SevenNet-0 (machine-learned potential) gives Al2Ti6C (space group Fm-3m, no. 225) an E_form of -0.53 eV atom⁻¹.
r2SCAN+SOC predicts that a (10-10)-oriented surface of rhombohedral BiBaO3 (d_slab = 5.3 Å) (remark: doubtful: it includes the strain energy of another functional's geometry) has a γ_surf of 0.81 J/m2.
r2SCAN meta-GGA gives a neutral oxygen-site vacancy (next to 1 Ge and 2 Pd) in a sheet of Pd2GeO6 (27-atom host supercell) (remark: doubtful) an ionization energy of 7.64 eV.
TASK predicts that a (010)-oriented surface of Cd2Tl3I7 (space group Pbam, no. 55) (d_slab = 7.4 Å) has a calculated E_gap of 3.48 eV.
BEEF-vdW gives a (100)-oriented surface of ZnMg2N2 (space group C2/m, no. 12) (d_slab = 13.9 Å) a calculated E_gap of 0.61 eV.
r2SCAN meta-GGA predicts that Al2Y3S6 (space group C2/m, no. 12) has a mean Al–neighbor distance (6 nearest neighbors) of 2.471 Å and a mean Y–neighbor distance (6 nearest neighbors) of 2.760 Å.
HSE06 hybrid DFT predicts that Sr8TeSe3H8 (space group C2/m, no. 12) has a calculated E_gap of 2.80 eV.
PET-MAD-S 1.6 (machine-learned potential) gives NbScB3 (space group Cmcm, no. 63) an isotropic shear modulus μ (Hill approximation) of 179.3 GPa, a Hill Young's modulus E_H of 411.7 GPa, a Poisson's ratio ν_H in the Hill approximation of 0.148, an aggregate compressional wave velocity V_P of 9.016 km s⁻¹, a transverse sound velocity v_t of the polycrystalline aggregate of 5.795 km s⁻¹ and a θ_D^el of 862.7 K.
revTPSS gives β-cristobalite SiO2 (space group I-42d, no. 122) a V/N of 15.6 A^3/atom. Experimentally, SiO2 (P3221) has a volume of 13.03 Å³/atom (diffraction).
r2SCAN meta-GGA predicts that a substitutional arsenic impurity at the tin site (site 1 of 6) in Sn3Ge2 (space group C2, no. 5) (on 1 of 18 sublattice sites) has a DOS within ~0.4 eV of E_F of 0.146 states/eV per atom.
HSE06 hybrid DFT predicts that a substitutional titanium impurity at the mercury site in hexagonal HgO (on 1 of 12 sublattice sites) (remark: doubtful: it includes the strain energy of another functional's geometry) has a substitution energy E_sub of -6.79 eV.
r2SCAN+D3(BJ) predicts that WTaS3Se (space group Pm, no. 6) has an E_form of -1.04 eV atom⁻¹.